Calculated properties

VPd2Au (space group Cmcm) / SevenNet-0 (machine-learned potential) (remark: not the ground state) / E_form -0.2 eV per atom
CeRuSbO (space group P4/nmm) / DFT-PBEsol / magnetic moment 0.2 μB per atom
La4FeCuCo2Ge8 (space group Cm, monoclinic), -3% biaxial strain in the (001) plane / PET-OMAD-S (machine-learned potential) / E(ε) − E(0) 13.91 meV atom⁻¹ / mean in-plane normal stress in the tension-positive convention -4.029 GPa
Cu2HgSnSe2Te2 (space group P1, triclinic), P1 order with 67% unlike pairs / PET-OMAD-S (machine-learned potential) / relative energy E_rel (reference: C2 ordering) 4.800 meV atom⁻¹
Co-Ag-Ru compound Co4AgRu5 (space group P4/mmm, tetragonal), +2% uniaxial strain along [100], other dimensions held / DFT-PBEsol / electronic DOS in a window of about ±0.2 eV centered on the Fermi energy 1.251 states/eV per atom / spin polarization around the Fermi energy -10.68 % / largest atomic spin magnetic moment 0.954 μ_B / E(ε) − E(0) 6.464 meV atom⁻¹ / uniaxial tensile stress (negative in compression) 8.232 GPa
ordered Sr0.5Ca0.5F2 (space group Cmcm, orthorhombic) / HSE06+BSE / electron–hole binding energy of the lowest direct excitonic state 1.641 eV / excitation energy of the lowest-lying bright excitonic state 5.807 eV / RI at 589 nm (incl. excitons) 1.458
Mo-Ir compound Mo3Ir (space group P3m1, trigonal) / DFT-PBEsol / ρ_calc 13.19 g cm⁻³ / average nearest-neighbor distance 2.731 Å / lattice parameter a 2.746 Å / c lattice constant 27.77 Å / Mo-site bond length averaged over the 12 nearest neighbours 2.789 Å
Sr3CaZr4O12 (space group P-42m) / SevenNet-l3i5 (machine-learned potential) / E_form -3.2 eV per atom
gallium(II) sulfide (GaS) (space group Fm-3m, cubic) / WC / electronic DOS in a window of about ±0.2 eV centered on the Fermi energy 0.425 states/eV per atom / average band velocity magnitude at EF 8.641 10⁵ m/s
barium copper oxide BaCu2O2 (space group I41/amd, tetragonal), +2% uniaxial strain along [001] / B3PW91 / calculated minimum direct band gap 3.255 eV
hexagonal tantalum disilicide / DFT-r2SCAN / electronic DOS in a window of about ±0.2 eV centered on the Fermi energy 0.328 states/eV per atom / G_VRH 156.1 GPa / Young's modulus (Voigt–Reuss–Hill average) 370.1 GPa / elastic stiffness coefficient c11 382.3 GPa / elastic stiffness coefficient c12 75.71 GPa / elastic stiffness coefficient c13 93.21 GPa [expt.: shear modulus = 151 GPa (295 K, resonant ultrasound spectroscopy), Young's modulus = 359 GPa (295 K, resonant ultrasound spectroscopy), C11 = 375.3 GPa (resonant ultrasound spectroscopy), C12 = 78.4 GPa (resonant ultrasound spectroscopy), C13 = 90.1 GPa (resonant ultrasound spectroscopy)]
nickel thallium telluride NiTlTe (space group C2/m, monoclinic) / DFT-r2SCAN / E_form -0.1 eV per atom
BaCu2SiSe4 (space group I222, orthorhombic), +0.8% uniaxial strain along [100] / DFT-r2SCAN / volume per atom 26 Å³/atom
digallium pentatelluride (Ga2Te5) (space group I4/m, tetragonal), +1.12% shear strain between [001] and [100] / RS-DDH / calculated E_gap 1.4 eV [expt.: Ga2Te5 (I4/m): smallest direct gap = 1.36 eV (film, optical absorption corrected for scattering)]
Cs2SiS3 (space group C2/m, monoclinic), +3% uniaxial strain along [100] / DFT-HSE06 / volume per atom 35 Å³/atom
y-yttrium disilicate, +1% biaxial strain in the (010) plane / mBJ / calculated minimum direct band gap 7.064 eV